compound & space group & system & theory & remark & V/N [Å³/atom] & experiment \\
\hline
TiSn₂S₂Se₄ & P3m1 & uniaxial strain ε = +1% along [11-20] & DFT-LDA & - & 22.3 & - \\
orthorhombic tridymite (silicon(IV) oxide) & C222₁ & biaxially strained by -1% in the (001) plane & DFT (PBEsol) & - & 15.1 & unstrained SiO2 (C2221): volume = 15.08 Å³/atom (diffraction) \\
KLaZr₂Se₆ & P4/mmm & under 3 GPa & PET-OMat-S (machine-learned potential) & - & 27.4 & - \\
purple plague (AuAl2) & Fm-3m & +1.6% uniaxial strain along [001] & PET-OMat-S (machine-learned potential) & - & 18.5 & unstrained AuAl2 (Fm-3m): volume = 18.00 Å³/atom (diffraction) \\
Li₂NiMn₃O₈ & R-3m & - & DFT (PBE) & not the ground state & 10.0 & - \\
stannite-type Cu₂FeGeSe₄ & - & - & SevenNet-l3i5 (machine-learned potential) & - & 22.2 & - \\
zinc-blende CdSe & F-43m & -0.75% biaxial strain in the (111) plane & DFT (PBEsol) & - & 28.0 & unstrained CdSe (P63mc): volume = 28.05 Å³/atom (diffraction) \\
SrGe₆N₈ & Imm2 & - & PET-MAD-S 1.6 (machine-learned potential) & - & 13.6 & - \\
Ti₂VCN₂ & P-3m1 & uniaxial strain ε = +0.8% along [0001] & GFN1-xTB (tight binding) & - & 8.9 & - \\
GeO2 & Cc & -1.5% biaxial strain in the (001) plane & PET-OMAD-S (machine-learned potential) & - & 15.9 & unstrained GeO2 (P42/mnm): volume = 9.23 Å³/atom (diffraction) \\
Na3As-type trirubidium arsenide & - & biaxially strained by +1% in the (0001) plane & MACE-MPA-0 (machine-learned potential) & - & 44.5 & - \\
MnP-type NiSi & Pnma & - & DFT-LDA & - & 11.5 & volume = 12.10 Å³/atom (diffraction) \\